Computed values

formula  space group  case  theory  remark  result  expt.
Li2PbNAs  P4/mmm  -0.5% biaxial strain in the (001) plane  optB88-vdW  -  V/N 16.9 Å³ per atom  -
W3MoO12  I4mm, No. 107  -  PBE  doubtful: it includes the strain energy of another functional's geometry  ΔEf -2.11 eV per atom  -
WMoS2Se2  P-6m2, No. 187  -  GFN1-xTB (tight binding)  doubtful: it relaxed to a cell whose proportions differ from the given one's by over 8%  hole effective mass (harmonic mean over directions) 1.050 m_e; G_Hill 29.83 GPa; VRH-averaged elastic modulus E 75.52 GPa; C11 166.6 GPa; C12 31.82 GPa  -
Hf2ZrTiO8  Pmm2  +3% uniaxial strain along [100]  PBE  -  elastic strain energy 8.752 meV per atom; σ (uniaxial, tension positive) 6.994 GPa  -
ZrP2  Pnma  +3% uniaxial strain along [010], other dimensions held  MACE-MPA-0 (machine-learned potential)  -  elastic strain energy 9.998 meV per atom; σ (uniaxial, tension positive) 6.421 GPa  -
HgZnS2  P3m1, No. 156  under +6.75% shear between [1-100] and [11-20]  PBEsol  doubtful: the gap is so narrow that the bands may be crossed or inverted  calculated lowest direct bandgap 0.123 eV  -
Ca2TiSnO6  P4mm, No. 99  -  rVV10  -  calculated band gap Eg 2.04 eV  -
Al4P3As  Amm2  -  PBE  -  V/N 21.5 Å³ per atom  -
MgZnSn2H6  Amm2, No. 38  same cell size and shape as MgCuSn2H6  rev-vdW-DF2  -  mean NN distance 1.672 Å; average distance from the Zn site to its 4 nearest neighbors 1.969 Å  -
TaVO5  I4mm, No. 107  -  PBE  -  V/N 17.2 Å³ per atom  TaVO5 (Pnma): volume 16.19 Å³/atom (diffraction)
HfFe4Al8  I4/mmm, No. 139  -  PBE  -  maximum site-projected spin moment 1.320 μ_B  -
In2AsSb  P4mm, No. 99  initial symmetry Pmm2  PBE+rVV10L  -  ΔEf 0.00 eV per atom  -
Al6PAs2Sb3  P3m1, No. 156  -  PBE  doubtful  conduction-band effective mass 0.24 m_e  -
InAl2Sb3  I-4m2, No. 119  -  r2SCAN  -  crystallographic density Dx 4.721 g/cm3; mean NN distance 2.708 Å; lattice parameter a 4.457 Å; lattice parameter c 18.91 Å; average distance from the In site to its 4 nearest neighbors 2.810 Å  -
Janus SnSSe  P3m1  -  HSE06  -  calculated lowest direct bandgap 2.224 eV  -
Pd8Ge3Si  Pmm2  at 16 GPa  LDA  -  density of states within about 0.4 eV of the Fermi energy 0.398 states/eV per atom  -
PdNi5GeSi5  Pmm2, No. 25  -  MACE-MPA-0 (machine-learned potential)  doubtful  frequency of the lowest Γ-point optical mode (negative values denote imaginary frequencies) 67.07 cm-1  -
La2ScAlO6  R-3  -1.6% biaxial strain in the (0001) plane  HSEsol  -  calculated band gap Eg 6.03 eV  -
SiO2  Pna2_1, No. 33  -2.25% uniaxial strain parallel to [001]  PBE0  -  calculated band gap Eg 8.19 eV  unstrained SiO2 (amorphous, fused silica): band gap 9.0 eV (298 K)
TiMoAl2  Amm2, No. 38  -  EAM (force field)  -  G_Hill 24.20 GPa; VRH-averaged elastic modulus E 65.33 GPa  -
HgZn  R-3m, No. 166  -  PBE  -  mean NN distance 2.862 Å  -
RbAlO2  Pna2_1, No. 33  -  PBE  -  conduction-band effective mass 0.39 m_e  -
Pt2AgZn  Pmmm, No. 47  -  LDA  doubtful: it includes the strain energy of another functional's geometry  ΔEf -0.24 eV per atom  -
ZnO  P4_2/mnm, No. 136  +2% axial strain along [001] at fixed cross-section  PBE  -  mean NN distance 1.988 Å; smallest first-neighbour distance of zinc 1.988 Å; first-shell Zn bond distance (max.) 2.055 Å  -